{"formula": "ordered In₂.₅Al₀.₅NSb₂", "sg": "Pm", "xc": "r²SCAN+D3(BJ)", "calculated band gap [eV]": 0.00}
{"formula": "α-germanium selenide", "case": "nanosheet, 2L", "experiment": "GeSe (Pnma): band gap 1.26 eV (nanostructure, 4 layers, diffuse reflectance)", "xc": "HSE06@PBE", "calculated band gap [eV]": 1.56}
{"formula": "ScP", "sg": "P63/mmc", "experiment": "ScP (Fm-3m): band gap 1.1 eV (p to d gap)", "xc": "DFT-r2SCAN", "calculated band gap [eV]": 0.00}
{"formula": "AlPS₄ (aluminum thiophosphate)", "sg": "I-4", "case": "(100) surface plane, thickness t = 11.1 Å", "xc": "HSEsol", "calculated band gap [eV]": 2.99}
{"formula": "LiBO2", "sg": "P21/c", "case": "(010) surface, 8.7 Å film", "experiment": "bulk LiBO2 (P21/c): optical gap 7.56 eV (vacuum-UV transmission cutoff)", "xc": "HSE06@PBE", "calculated band gap [eV]": 6.89}
{"formula": "L12 Ni₃Fe(111) surface", "case": "thickness t = 6.0 Å", "xc": "DFT-PBEsol", "calculated band gap [eV]": 0.00}
{"formula": "H-LaBO3", "sg": "P21/m", "case": "(010) surface, 7.7 Å film", "xc": "PBE0@PBE", "remark": "doubtful", "calculated band gap [eV]": 6.86}
{"formula": "ordered In₀.₅Al₀.₅N", "sg": "Pmn2₁", "experiment": "In0.5Al0.5N (alloy, wurtzite, P63mc): optical gap 2.56 eV (film, sputtered on sapphire, degenerate n-type 10^20-10^21 cm-3, Burstein-Moss shifted)", "xc": "DFT (LDA)", "calculated band gap [eV]": 1.19}
{"formula": "2H β-gallium selenide", "case": "nanosheet, 2L", "experiment": "GaSe (P63/mmc): optical gap 3.3 eV (nanostructure, 1 layer, cathodoluminescence)", "xc": "PBE+rVV10L", "calculated band gap [eV]": 1.47}
{"formula": "RbBSe₃(001) surface", "sg": "P2₁/c", "case": "thickness t = 5.9 Å", "xc": "DFT-PBEsol", "calculated band gap [eV]": 1.62}
{"formula": "ordered AlP₀.₂As₀.₆Sb₀.₂(010) surface", "sg": "Imm2", "case": "thickness t = 8.2 Å", "xc": "HSEsol", "calculated band gap [eV]": 1.43}
{"formula": "ordered Sc₀.₇₅Al₀.₂₅N(11-20) surface", "sg": "R-3m", "case": "thickness t = 4.7 Å", "xc": "DFT-PBE", "remark": "doubtful: the gap is so narrow that the bands may be crossed or inverted", "calculated band gap [eV]": 0.09}
{"formula": "GaSBr", "sg": "Pmmn", "xc": "MS2", "calculated band gap [eV]": 1.79}
{"formula": "cubic diamond (carbon)", "experiment": "band gap 5.5 eV (diamond, 298 K)", "xc": "DFT-PBE", "calculated band gap [eV]": 4.13}
{"formula": "CdCa₃C₄O₁₂", "sg": "P-1", "xc": "mBJ", "calculated band gap [eV]": 6.78}
{"formula": "Cu₂LiF₅(001) surface", "sg": "Cmcm", "case": "thickness t = 4.9 Å", "xc": "DFT-PBEsol", "calculated band gap [eV]": 0.24}
{"formula": "CdZnS2", "sg": "R3m", "case": "(11-20) surface, 7.9 Å film", "xc": "DFT-HSE06", "calculated band gap [eV]": 3.14}
{"formula": "InBNP", "sg": "P3m1", "xc": "HSEsol", "calculated band gap [eV]": 0.52}
{"formula": "chalcopyrite lithium gallium telluride", "sg": "I-42d", "experiment": "band gap 2.31 eV (chalcopyrite)", "xc": "DFT-PBE", "calculated band gap [eV]": 1.63}
{"formula": "CsAuBr3 perovskite", "sg": "I4/mmm", "case": "(100) surface, 7.9 Å film", "experiment": "bulk CsAuBr3 (I4/mmm): band gap 1.6 eV (optical measurement)", "xc": "DFT-PBE", "calculated band gap [eV]": 1.43}
{"formula": "HfK₄CS₆(010) surface", "sg": "Imm2", "case": "thickness t = 11.3 Å", "xc": "DFT (LDA)", "calculated band gap [eV]": 1.88}
{"formula": "Ta₃AsP₂", "sg": "Cm", "xc": "WC", "calculated band gap [eV]": 0.00}
{"formula": "ordered In₀.₂Ga₀.₈As", "sg": "Imm2", "experiment": "In0.2Ga0.8As (alloy, F-43m): band gap 1.13 eV (film, 300 K, direct; epitaxial single crystal on (100) GaAs, n = 1e17-1e18 cm-3, electroreflectance)", "xc": "DFT-HSE06", "calculated band gap [eV]": 0.70}
{"formula": "ordered Rb₀.₅K₀.₅Ba₂.₅Sr₀.₅", "sg": "Amm2", "xc": "DFT-PBEsol", "calculated band gap [eV]": 0.00}
{"formula": "BiSbSe₃(100) surface", "sg": "Pnma", "case": "thickness t = 17.4 Å", "xc": "HSE06@PBE", "calculated band gap [eV]": 1.43}
{"formula": "InCu₂ScO₄(010) surface", "sg": "C2/m", "case": "thickness t = 8.1 Å", "xc": "HSEsol", "calculated band gap [eV]": 1.96}
{"formula": "Sr4HfZrSn2O12", "sg": "I4/m", "xc": "PBE0@PBE", "calculated band gap [eV]": 6.03}
{"formula": "LiO₄I", "sg": "I4₁/a", "case": "nanosheet, 2L", "xc": "HSE06@PBE", "calculated band gap [eV]": 4.01}
{"formula": "tetragonal strontium magnesium tungstate(100) surface", "case": "thickness t = 5.5 Å", "experiment": "bulk Sr2MgWO6 (I4/m): optical gap 3.6 eV (onset of absorption, approximate)", "xc": "HSE06@PBE", "calculated band gap [eV]": 4.61}
{"formula": "ordered MgZnSi₀.₅Ge₀.₅S₄", "sg": "C2/m", "xc": "HSE06+D3(BJ)", "calculated band gap [eV]": 0.87}
{"formula": "Ga₂InSbAs₂(11-20) surface", "sg": "P3m1", "case": "thickness t = 4.3 Å", "xc": "DFT-HSE06", "calculated band gap [eV]": 1.96}
{"formula": "Bi₃Sb₃Se₃TeS₅", "case": "nanosheet", "xc": "DFT-HSE06", "calculated band gap [eV]": 1.28}